HfZr₃O₈ [P1], -3% uniaxial strain along [001]
functional: MACE-MPA-0+D3(BJ) (machine-learned potential)
volume: 11.7 Å³ per atom

In₃Ga₂AlN₆ [Cm], at 8 GPa
functional: SevenNet-l3i5 (machine-learned potential)
volume: 13.0 Å³ per atom

MgZnGe₂O₆ [R3], -1% biaxial strain in the (0001) plane
functional: rigid-ion Morse (force field)
volume: 9.7 Å³ per atom

rhombohedral perovskite LaAlO₃, +3% biaxial strain in the (0001) plane
functional: PET-OMat-S+D3(BJ) (machine-learned potential)
volume: 11.4 Å³ per atom
experimental value: unstrained LaAlO3 (R-3c): volume 10.85 Å³/atom (diffraction)

InGaAlP₃ [C222]
functional: DFT (PBEsol)
volume: 21.9 Å³ per atom

KNa₃Ga₆ [I4mm]
functional: PET-OMat-S (machine-learned potential)
volume: 25.5 Å³ per atom

HfSnS₂Se₂ [P3m1]
functional: PET-MAD-S 1.6+D3(BJ) (machine-learned potential)
volume: 24.4 Å³ per atom

Sr₂HfSnO₆ [P4/m], +2% biaxial strain in the (001) plane
functional: MACE-MPA-0+D3(BJ) (machine-learned potential)
volume: 14.0 Å³ per atom